DFT results

(C4H8N10)Cl2·2H2O in #2 by r2SCAN+rVV10 → electrons per atom (filled shells, C 2p) 2.1, band centre from the valence band top (filled shells, C 2p) -6.14 eV, electrons per atom (filled shells, H 1s) 0.5, band centre from the valence band top (filled shells, H 1s) -7.36 eV, electrons per atom (filled shells, O 2p) 5.0, band centre from the valence band top (filled shells, O 2p) -3.75 eV
Rb3Ta2NCl10 in I4/mmm by HSE06 → calculated least direct gap 3.91 eV, calculated band gap with spin-orbit coupling 3.79 eV, calculated least direct gap with spin-orbit coupling 3.82 eV
K2Cr2GeSe6 in #12 by r2SCAN+rVV10 → largest spin moment within a sphere 2.86 μB
Na3In3GeO8 in R-3m by r²SCAN → calculated least direct gap 2.77 eV
ScZr5 in Amm2 by r²SCAN → nearest neighbours (Sc–Zr) 3.17 Å, nearest neighbours (Zr–Zr) 3.17 Å
TiNb4Te8 in #194 by HSE06 → calculated band gap 0.00 eV
boron subarsenide in #166 by r²SCAN → mean Bader charge (B) 0.04 e, mean Bader charge (As) -0.27 e
CaNi2Pt3 in #191 by r²SCAN (remark: metallic, and in good metals electrons carry most of the heat) → bulk over shear modulus 2.07, longitudinal sound speed 4.63 km/s, transverse sound speed 2.51 km/s, mean sound speed 2.80 km/s, Debye temperature 329 K, minimum lattice thermal conductivity 0.83 W/(m K)
hcp xenon by HSE06 → calculated least direct gap 7.40 eV, calculated band gap with spin-orbit coupling 6.93 eV, calculated least direct gap with spin-orbit coupling 6.93 eV [measured: Xe (Fm-3m): band gap = 9.3 eV (6 K, Wannier fit to the exciton series in reflectivity); Xe (solid): band gap = 9.3 eV (at normal density)]
Zr2TaC3 in #62 by r²SCAN → nearest neighbours (Ta–C) 2.24 Å, nearest neighbours (Zr–C) 2.30 Å
NaPr2(SO4)2F3 in C2/c by r²SCAN → electron density of states mass 7.8 m_e, effective density of conduction states at 300 K 5.5e+20 per cm³, distance to the next conduction band 0.00 eV, hole mass 10 m_e, hole density of states mass 11 m_e, effective density of valence states at 300 K 9.6e+20 per cm³
C13H6F5NO2 in #2 by r2SCAN+rVV10 → mean electron effective mass 3.40 electron masses
Hf3AuCN in #164 by r²SCAN → states at the Fermi level 0.28 per eV per atom
SrYPt2 in #123 by r²SCAN → mean Bader charge (Sr) 1.34 e, mean Bader charge (Y) 1.76 e, mean Bader charge (Pt) -1.55 e
ordered Sr2NBr0.5Cl0.5 in #166 by r²SCAN → nearest neighbours (Sr–N) 2.62 Å, nearest neighbours (Sr–Cl) 3.13 Å, nearest neighbours (Sr–Br) 3.25 Å
Ag2Al3 in #1 by r²SCAN → mean Bader charge (Ag) -0.71 e, mean Bader charge (Al) 0.47 e
LiRaGaF6 in P312 by r²SCAN → electron density of states mass 0.52 m_e, effective density of conduction states at 300 K 9.3e+18 per cm³, distance to the next conduction band 2.49 eV, hole mass 4.2 m_e, hole density of states mass 15 m_e, effective density of valence states at 300 K 1.4e+21 per cm³
Rb8O2Cl3 in #12 by r2SCAN+rVV10 → formation energy -1.50 eV per atom
HoSeF in #62 by r²SCAN → electrons per atom (filled shells, Ho 5d) 1.4, band centre from the valence band top (filled shells, Ho 5d) -3.60 eV, electrons per atom (filled shells, Se 4p) 4.7, band centre from the valence band top (filled shells, Se 4p) -1.80 eV, electrons per atom (filled shells, F 2p) 5.6, band centre from the valence band top (filled shells, F 2p) -5.86 eV
Na2UPuTe4 in P2/m by r2SCAN+rVV10 → nearest neighbours (Pu–Te) 3.15 Å, nearest neighbours (U–Te) 3.15 Å, nearest neighbours (Na–Te) 3.22 Å
CaGeCl4 in #5 by HSE06 → calculated least direct gap 4.60 eV, calculated band gap with spin-orbit coupling 4.19 eV
BaFeCoAs2 in #119 by r²SCAN → field gradient Vzz (Co) 5.87 ×10²¹ V/m², field gradient's asymmetry (Co) 0.61, quadrupole coupling size (Co) 59.6 MHz, highest NQR line (Co) 12.3 MHz, field gradient Vzz (As) 1.72 ×10²¹ V/m², field gradient's asymmetry (As) 0.92
Ba2Ta2S7 in #12 by r2SCAN+rVV10 → nearest neighbours (Ta–S) 2.23 Å, nearest neighbours (Ba–S) 3.13 Å
PbFeP2O7 in P21/c by r2SCAN+U → field gradient Vzz (Pb) -11.0 ×10²¹ V/m², field gradient's asymmetry (Pb) 0.71, field gradient Vzz (Fe) 13.4 ×10²¹ V/m², field gradient's asymmetry (Fe) 0.64
TiV2Al4 in #139 by r²SCAN (remark: metallic, and in good metals electrons carry most of the heat) → bulk over shear modulus 1.40, longitudinal sound speed 8.13 km/s, transverse sound speed 4.92 km/s, mean sound speed 5.44 km/s, Debye temperature 654 K, minimum lattice thermal conductivity 1.6 W/(m K)
Sc2MgPt4Ga in #123 by r²SCAN → electrons per atom (filled shells, Ga 4p) 2.5, band centre from the Fermi level (filled shells, Ga 4p) -4.03 eV
Rb3LuV2O8 in #164 by r²SCAN → energy above hull 0.0 meV/atom, cohesive energy 5.55 eV/atom, density 4.58 g/cm³
In3O4F in Cc by r²SCAN → bulk over shear modulus 2.81, longitudinal sound speed 5.59 km/s, transverse sound speed 2.75 km/s, mean sound speed 3.09 km/s, Debye temperature 387 K, minimum lattice thermal conductivity 1.1 W/(m K)
Hf2TiPd2Cu2As4 in #6 by r²SCAN → electrons per atom (filled shells, Cu 3d) 9.6, band centre from the Fermi level (filled shells, Cu 3d) -3.96 eV, electrons per atom (filled shells, As 4s) 1.6, band centre from the Fermi level (filled shells, As 4s) -12.24 eV, electrons per atom (filled shells, As 4p) 3.9, band centre from the Fermi level (filled shells, As 4p) -4.37 eV
Ba2CuGe3 in #69 by r²SCAN → interband ε2 (3 eV) 12, interband ε2 (5 eV) 7.1
BaCaAsH in P63mc by r2SCAN+rVV10 → nearest neighbours (Ca–H) 2.28 Å, nearest neighbours (Ba–H) 2.85 Å, nearest neighbours (Ca–As) 2.87 Å
Fe2RhIr in #123 by r²SCAN → largest spin moment within a sphere 3.39 μB, best other order less best altermagnet -248 meV per magnetic atom